Computed values

Q: What does AM05 give for orthorhombic NaK2TlBr4 (#65)?
A: The theoretical energy band gap is 3.62 eV.

Task: estimate the rev-vdW-DF2 result for rhombohedral Ge3Pb11 (#160).
Answer: theoretical energy band gap 0.00 eV

Task: estimate the HSE06 result for tetragonal ZrGa2Si (#123) (cell parameters taken from ZrGa2Al).
Answer: theoretical energy band gap 0.00 eV

Task: estimate the HSE12s result for tetragonal HfV2N (#129).
Answer: theoretical energy band gap 0.00 eV

In the lab, KTaO3 (Pm-3m) shows a band gap of 3.5 eV (powder, diffuse reflectance).
Task: estimate the ωB97X result for cubic KTaO3 (#221).
Answer: theoretical energy band gap 8.52 eV

Task: estimate the r2SCAN+D4 result for rhombohedral Ga5PAs2Sb2 (#160).
Answer: theoretical energy band gap 0.00 eV

Experimentally, MgLiVO4 (Cmcm) has a band gap of 3.43 eV (powder, UV-Vis diffuse reflectance).
Task: estimate the DD-r2SCANH result for orthorhombic MgLiVO4 (#63).
Answer: theoretical energy band gap 6.53 eV

Task: estimate the r2SCAN+SOC result for orthorhombic Y2Ga3Al3 (#47).
Answer: theoretical energy band gap 0.00 eV

As measured, NbSe2 (P63/mmc) has a band gap of 0 eV (a metal, no gap).
Q: What does r2SCAN+D3(BJ)-ATM give for 3R-NbSe2?
A: The theoretical energy band gap is 0.00 eV.

When Si0.5Ge0.5 (alloy, amorphous) is measured, the optical gap is 1.43 eV (film, hydrogenated a-Si,Ge:H, about 50 at.% Ge, magnetron sputtered, Tauc plot).
Task: estimate the HSE06 result for SiGe (P21).
Answer: theoretical energy band gap 1.44 eV

Task: estimate the LDA result for rhombohedral K4CdBi2 (#166).
Answer: theoretical energy band gap 0.40 eV

Q: What does HSE06 give for tetragonal Au5Al (#123) (remark: doubtful: it relaxed to a cell whose proportions differ from the given one's by over 8%)?
A: The theoretical energy band gap is 0.00 eV.

Q: What does HSE06 give for rhombohedral Cd4HgSSe4 (#160) ((0001) in-plane biaxial strain of -0.8%)?
A: The theoretical energy band gap is 0.95 eV.

Task: estimate the HSE06 result for rhombohedral KHBr2 (#166) ([1-100] axis strained uniaxially by -1.2%).
Answer: theoretical energy band gap 5.61 eV

When Ba2BiNbO6 (double perovskite, R-3) is measured, the band gap is 2.8 eV (film, 300 K, UV-vis-NIR absorption).
Q: What does HSE06 give for rhombohedral Ba2BiNbO6 (#148) (under biaxial strain of +2% in the (0001) plane, other dimensions fixed)?
A: The theoretical energy band gap is 3.27 eV.

Q: What does DD-r2SCANH give for monoclinic La3Tl3S3TeSe2 (#8)?
A: The theoretical energy band gap is 2.71 eV.

Task: estimate the SCAN+rVV10 result for CsKAg2O4 (C2) (-3% biaxial strain in the (001) plane, other dimensions held).
Answer: theoretical energy band gap 1.56 eV

Q: What does PBEsol give for trigonal GaB3N3As (#156)?
A: The theoretical energy band gap is 0.00 eV.

Q: What does PBEsol give for rhombohedral NaLi2BiI6 (#146) ((0001) in-plane biaxial strain of +1.5%)?
A: The theoretical energy band gap is 2.54 eV.

Q: What does HSE06 give for RuRhPtAl3 (Amm2) (+3% biaxial strain in the (001) plane)?
A: The theoretical energy band gap is 0.00 eV.

Q: What does HISS+SOC give for tetragonal Na3AuI2 (#139)?
A: The theoretical energy band gap is 2.88 eV.

Experiment gives unstrained SiO2 (phase not stated) a band gap of 9.0 eV (300 K).
Task: estimate the r2SCAN result for orthorhombic SiO2 (#72) ([100] axis strained uniaxially by -1.2%).
Answer: theoretical energy band gap 6.47 eV

Measurements on GeS2 (phase not stated) find a band gap of 3.4 eV.
Q: What does DD-RSH-CAM give for 1T-GeS2 (P-3m1)?
A: The theoretical energy band gap is 1.59 eV.

Task: estimate the MS2 result for monoclinic Cd2Sn2P3Sb (#5).
Answer: theoretical energy band gap 0.39 eV